Computed values

## orthorhombic NbW3Si4 (Pmm2)
PET-OMAD-S (machine-learned potential) results
average volume per atom: 15 A^3/atom

## rhombohedral LaY (R-3m)
PET-OMat-S (machine-learned potential) results
average volume per atom: 34 A^3/atom

## orthorhombic MgZnCd2O4 (Cmc2_1), -1.2% isotropic strain within the (010) plane
DFT-PBEsol results
average volume per atom: 14 A^3/atom

## tetragonal CuSn3O4 (P4mm), +2% isotropic strain within the (001) plane
rev-vdW-DF2 results
average volume per atom: 17 A^3/atom

## rorisite (CaFCl) (P4/nmm)
DFT-PBEsol results
average volume per atom: 17 A^3/atom
experimental value: volume 17.23 Å³/atom (diffraction)

## cubic elemental silver (Fm-3m)
RPBE results
average volume per atom: 18 A^3/atom
experimental value: volume 17.06 Å³/atom (diffraction)

## TaSi3C4 (P3m1)
PET-MAD-S 1.6 (machine-learned potential) results
average volume per atom: 11 A^3/atom

## sudburyite (palladium monoantimonide) (P6_3/mmc)
DFT-r2SCAN results
average volume per atom: 21 A^3/atom
experimental value: volume 20.10 Å³/atom (diffraction)

## hexagonal AuCu4In3 (P-6m2)
DFT-PBEsol results
average volume per atom: 17 A^3/atom

## orthorhombic LiLaI4 (Pmc2_1)
DFT (LDA) results
average volume per atom: 36 A^3/atom

## hexagonal IrPtCu6 (P-6m2)
DFT-PBEsol results
average volume per atom: 12 A^3/atom

## rhombohedral CrTiCN (R3m)
DFT-PBEsol results
average volume per atom: 9 A^3/atom